At the r2SCAN+rVV10 level, GaHg2AgTe4 in I-42m, #121 shows a density of 6.98 g/cm³, an energy above competing phases of 3 meV/atom and a cohesive energy of 2.44 eV/atom.

At the r2SCAN level, a native Mg interstitial in Pt6Mg2B in P4/mmm, #123 (remark: with one Pt atom pushed out of its site) shows a voltage for one added Mg atom of -0.52 V and a volume that one added Mg atom takes up of 22.8 Å³.

According to r2SCAN, a (001)-oriented Ag3RbTe2 surface in C2/m, #12 has an ionization energy of 2.65 eV.

At the the study of a defect (r2SCAN, against HSE06's band edges, with one trapped carrier's self-interaction removed) level, a Na substitutional on Zn in V2Zn4O9 in P2_1, #4 shows a defect's formation energy in mid-gap, under the growth that favours it of 0.70 eV.

According to r2SCAN, a neutral Se vacancy in SnCaSe2 in R-3m, #166 (Se-rich conditions) has a formation energy of 3.22 eV.

According to r2SCAN, a (010)-oriented MoYN3 surface in C2/c, #15 has an ionization energy of 5.84 eV.

At the band alignment (HSE06, as a correction to r2SCAN+rVV10) level, a (100)-oriented SiAs4Se8 surface in F-43m, #216 shows a margin for making hydrogen at pH 7 by HSE06 of -0.21 eV, a margin for making oxygen at pH 7 by HSE06 of 0.01 eV and a limiting margin for splitting neutral water by HSE06 at the most stable face of -0.21 eV.

At the r2SCAN level, Rh3Hf5 in P4/mmm, #123 shows a bulk modulus of 165 GPa.

As measured, Pb (Fm-3m) has a density of 11.3 g/cm³ (cubic close-packed) and a cohesive energy of 2.02 eV per atom (heat of atomization). At the r2SCAN level, face-centered cubic Pb shows a density of 11.03 g/cm³, an energy above competing phases of 0 meV/atom, a cohesive energy of 2.81 eV/atom and a states at Fermi level of 0.49 per eV per atom.

At the r2SCAN, averaged at 300 K, over all directions level, Ag2GeO3 in P2_12_12_1, #19 shows a mean hole mass of 1.69 mₑ.

According to r2SCAN+rVV10, Ti5ScN6 in C2/m, #12 has a density of 5.26 g/cm³, an energy above competing phases of 9 meV/atom, a cohesive energy of 6.85 eV/atom and a states at Fermi level of 0.36 per eV per atom.

At the r2SCAN level, a (101)-oriented Sr3AgZr4As8O32 surface in P1, #1 shows a surface energy of 0.55 J/m².

At the RPBE level, the (131) surface of Mn2Ir in Cmcm shows an adsorption energy of H by RPBE of -0.56 eV, an adsorption energy of OH by RPBE of -0.72 eV and an adsorption energy of H less that of OH by RPBE of 0.16 eV.

According to RPBE, a (10-110)-oriented Zr4YN5 surface in R-3m, #166 has an adsorption energy of O by RPBE of -0.994 eV.

According to r2SCAN, a (123)-oriented AgPt5Sc6 surface in Immm, #71 has a work function of 3.61 eV.

In the lab, AlSrSiH (P3m1) shows an optical gap of 0.63 eV (at an unstated temperature, by optical absorption). According to HSE06, AlSrSiH in P3m1, #156 has a calculated band gap of 1.14 eV.

At the r2SCAN level, the (120) surface of Ti11Co4Ga9 in Cmmm shows a surface energy of 1.87 J/m².

According to r2SCAN, Al2Au2La in P4/nmm, #129 has a formation energy of -0.83 eV per atom.

At the r2SCAN level, GaFeY in Imma, #74 shows a calculated band gap of 0.00 eV.

At the r2SCAN level, CaLaCrMoO6 in Pc shows a formation energy of -2.87 eV per atom.

According to r2SCAN+U, CoO2 in C2/m, #12 has an energy of a vacancy of O in a face of 0.08 eV.

According to r2SCAN, a (100)-oriented δ′-Ti2N surface has a work function of 3.26 eV.

At the r2SCAN level, SrLaCuS3 in Pnma shows a shear modulus of 37 GPa and a Young's modulus of 94 GPa.

At the r2SCAN level, Na2Pb(C2O4)2 in C2/c shows a formation energy of -1.48 eV per atom.

According to r2SCAN+rVV10, SnPd2Sr2 in C2/c, #15 has a density of 6.71 g/cm³, a cohesive energy of 4.01 eV/atom and a states at Fermi level of 0.647 per eV per atom.

According to DD-r2SCANH with spin-orbit coupling, UCaBa2O6 in P2_1/c, #14 has an excess of the least direct gap over the band gap by DD-r2SCANH of 0.00 eV.

At the HSE06 level, Zn4Ag3F12 in Im-3, #204 shows a calculated band gap of 0.00 eV.

At the r2SCAN level, Fe3Ti5 in P4/mmm, #123 shows a mean energy of a set of vacancies of 1.06 eV.

In experiments on ZnC4O4N6H10Cl2 (P21/c), the volume is 10.23 Å³/atom (diffraction). At the HSE06+D3 level, ZnC4O4N6H10Cl2 in P21/c shows a volume of 10.2 Å³ per atom.

At the HSE06 level, Mo2Te3Se in P3m1, #156 shows a calculated band gap of 0.99 eV.

According to r2SCAN, the (10-2) surface of Tb4Co2C3 in P2/m has a work function of 3.76 eV.

According to r2SCAN+rVV10, a (10-14)-oriented Sr2TeS surface in R-3m, #166 has an ionization energy of 4.40 eV.